Calculated properties

When Mn2Co3GaS8 (space group R-3m) is calculated with MACE-MPA-0 (machine-learned potential) (remark: not the ground state), the bulk modulus B is 66 GPa.
When hexagonal AlTaHf (space group P6_3/mmc, No. 194) (on the lattice of TiTaAl) is calculated with r²SCAN, the bulk modulus B is 214 GPa.
When hexagonal tungsten carbide (space group P-6m2, No. 187) is calculated with r²SCAN, the bulk modulus B is 404 GPa. When it is measured, the bulk modulus is 384 GPa (multi-anvil XRD equation of state).
When CaGaP2O8 (space group C2/m) is calculated with MACE-MPA-0 (machine-learned potential), the bulk modulus B is 64 GPa.
We ran rVV10 on C3H3FN2O3 (space group P21/m) and found that its bulk modulus B is 12 GPa.
When rhombohedral Hg2Cd2SSe3 (space group R3m, No. 160) is calculated with PET-MAD-S 1.6 (machine-learned potential), the bulk modulus B is 50 GPa.
We ran PET-OMat-S (machine-learned potential) on monoclinic Ag2LiRbSe2 (space group C2/m, No. 12) and found that its bulk modulus B is 10 GPa.
When MgCrMn2B4 (space group Pmmm) is calculated with GGA-PBEsol, the bulk modulus B is 197 GPa.
We ran GGA-PBEsol on orthorhombic Sn2PdSr (space group Cmcm, No. 63) and found that its bulk modulus B is 63 GPa.
When cubic CaLiH3 (space group Pm-3m, No. 221) is calculated with PBEsol+D3(BJ), the bulk modulus B is 56 GPa.
When tetragonal Au5V4Nb (space group P4/mmm, No. 123) is calculated with PET-OMat-S (machine-learned potential), the bulk modulus B is 145 GPa.
When orthorhombic SnAuSc (space group Pnma, No. 62) is calculated with PET-MAD-S 1.6 (machine-learned potential), the bulk modulus B is 92 GPa.
We ran SevenNet-l3i5 (machine-learned potential) on tetragonal Sn2RuRhBa (space group P4/nmm, No. 129) and found that its bulk modulus B is 83 GPa.
We ran PET-OMAD-S (machine-learned potential) on rhombohedral MgInSb (space group R3m, No. 160) and found that its bulk modulus B is 38 GPa.
We ran MACE-MPA-0 (machine-learned potential) on orthorhombic Ni6PdMn2Fe3 (space group Pmm2, No. 25) and found that its bulk modulus B is 157 GPa.
When tetragonal calcium orthogermanate (space group I4/mmm, No. 139) (at 16 GPa) is calculated with rigid-ion Morse (force field), the bulk modulus B is 242 GPa.
When rhombohedral Ag5Ge (space group R32, No. 155) is calculated with MACE-MPA-0 (machine-learned potential), the bulk modulus B is 73 GPa.
When orthorhombic RuCaSi3 (space group Cmmm, No. 65) is calculated with GGA-PBEsol, the bulk modulus B is 107 GPa.
When LuCoAl2 (space group Cmcm) is calculated with PET-OMat-S (machine-learned potential), the bulk modulus B is 96 GPa.
We ran rVV10 on Zr3TaSe8 (space group R-3m) and found that its bulk modulus B is 36 GPa.
We ran GGA-PBEsol on VPdGa (space group P63/mmc) (remark: not the ground state; doubtful) and found that its bulk modulus B is 183 GPa.
When tetragonal GaFeLu2C (space group P4/mmm, No. 123) is calculated with PET-OMat-S (machine-learned potential), the bulk modulus B is 111 GPa.
We ran DFT-LDA on Ti2Mn2Co2GaAl (space group P-4m2) and found that its bulk modulus B is 214 GPa.
When cubic CdCoRhTi (space group F-43m, No. 216) is calculated with PET-OMat-S (machine-learned potential), the bulk modulus B is 167 GPa.